When the As_{Si} defect in PtPdSi in F-43m (substitution level 1/8) is calculated with PBE, the substitutional energy is 1.6 eV.

We ran r2SCAN+D3(BJ) on the (110) surface of chalcopyrite CuGaSe2 in I-42d (6.0 Å film) and found that its IP is 5.5 eV.

We ran PBE on a neutral Sb vacancy in zinc-blende InSb in F-43m (32-atom cell, Sb-rich) (remark: doubtful) and found that its formation energy E_f is 2.2 eV.

When the neutral V_{In} defect (4-fold site) in In2CS in R3m (28-atom supercell, referenced to the pure elements) is calculated with PBE, the formation energy E_f is 2.3 eV.

When the neutral P_{As} defect (site 3 of 6) in Al7PAs6 in R3m (56-site supercell) is calculated with PBE, the average nearest-neighbor outward relaxation at the defect site is -0.059 Å and the largest displacement magnitude among host-lattice atoms is 0.073 Å.

When a (0001)-oriented trigonal Te surface in P3_121 (7.9 Å thick layer) is calculated with HSEsol, the workfunction is 4.9 eV. Experimentally, Te (P3121) has a work function of 4.95 eV.

We ran PET-OMAD-S (machine-learned potential) on the Zn_{Ge} defect (site 3 of 3) in ordered Pd2Ge0.5Si0.5 in P-6 (substitution level 1/6) and found that its substitutional energy is 0.3 eV.

We ran r2SCAN on a (0 1 0)-oriented HfSn3O8 surface in Cmmm (10.3 Å thick layer) and found that its IP is 7.5 eV.

We ran SevenNet-l3i5+D3(BJ) (machine-learned potential) on a (0 0 1)-oriented BeO surface in P4_2/mnm (9.4 Å thick layer) and found that its surface energy per unit area is 2.1 J/m2.

We ran PBEsol on S substituting for O in O3-NaCrO2 in R-3m (1 in 14) (remark: not the ground state) and found that its lattice parameter along the a axis is 3.029 Å, its length of lattice vector c is 16.16 Å, its average distance from the dopant site to its 3 nearest neighbors is 2.273 Å and its volumetric strain based on volume per atom is 5.087 %.

When the Ge_{Ga} defect in a sheet of ordered In0.5Ga0.5S (Ge doping level: 11.1%) is calculated with r2SCAN (remark: doubtful), the workfunction is 5.1 eV.

When a (10-10)-oriented Zr2CAl MAX phase surface (11.4 Å thick layer) is calculated with PBEsol, the ⟨dNN⟩ is 2.393 Å, the film thickness (nucleus to nucleus) is 9.914 Å and the smallest interatomic separation is 2.197 Å.

We ran PBE on Al4PBi2Sb in P3m1 and found that its E_f is -0.1 eV per atom.

When the neutral V_{Sb} defect (site 2 of 4) in In2Al3AsSb4 in Cm (30-atom supercell, referenced to the pure elements) is calculated with PBEsol+D3 (remark: doubtful: it includes the strain energy of another functional's geometry), the formation energy E_f is 3.3 eV.

When a free-standing 2D crystal of 1T-TiSe2 (2-layer stack) is calculated with r2SCAN+rVV10, the workfunction is 5.5 eV.

We ran PBE on MgAl2N2 in R-3m and found that its lattice parameter along the a axis is 3.028 Å, its length of lattice vector c is 21.66 Å, its theoretical density is 3.078 g/cm3, its ⟨dNN⟩ is 2.018 Å and its smallest interatomic separation is 1.962 Å.